Computed values

PBEsol gives AlGa7P2As6 (Cm) a mean atomic volume of 22.0 Å3/atom.
PBEsol predicts that Cs3Rb3Cl3IBr2 (Cmm2) has a mean atomic volume of 35.1 Å3/atom.
PBE+D3(BJ) gives the copper tin oxide CuSnO2 (P4mm) a mean atomic volume of 15.1 Å3/atom.
PBEsol predicts that CdZnAl3GaO8 (R3m) has a mean atomic volume of 10.3 Å3/atom.
PBEsol predicts that Pb5S3Te2 (R-3m) has a mean atomic volume of 28.5 Å3/atom.
MACE-MPA-0 (machine-learned potential) predicts that the tantalum titanium zinc silicide Ta3TiZn2Si2 (Fmm2) has a mean atomic volume of 15.3 Å3/atom.
In experiments on MgF2 (P42/mnm), the volume is 10.73 Å³/atom (diffraction). PBEsol predicts that fluorite-type magnesium difluoride has a mean atomic volume of 9.9 Å3/atom.
r2SCAN gives Na4SeS5 (Cm) a mean atomic volume of 21.6 Å3/atom.
PBEsol gives the gallium aluminum nitride Ga3AlN4 (Cm) a mean atomic volume of 11.1 Å3/atom.
PBEsol gives SnGeSiN4 (Cc) a mean atomic volume of 11.9 Å3/atom.
r2SCAN gives LiFeSSe (P3m1) a mean atomic volume of 18.2 Å3/atom.
As measured, MoSi2 (I4/mmm) has a volume of 13.42 Å³/atom (diffraction). PBEsol predicts that α-moly disilicide has a mean atomic volume of 13.3 Å3/atom.